Calculations on B2 IrAl (space group Pm-3m) with r2SCAN yield a formation energy of -1.03 eV atom⁻¹. As measured, it has a formation enthalpy of -185.5 kJ/mol (powder, direct synthesis calorimetry).
Calculations on GeBr2 (space group Pbcn) with optB86b-vdW yield a formation energy of -0.55 eV atom⁻¹.
With r2SCAN, we obtain for RbAc2CuTeSe3 (space group R3m) a volume of 33.4 A^3/atom.
Calculations on LiBeN (space group P21/c) with HSE06 yield a computed minimum vertical gap between the valence and conduction bands of 3.22 eV.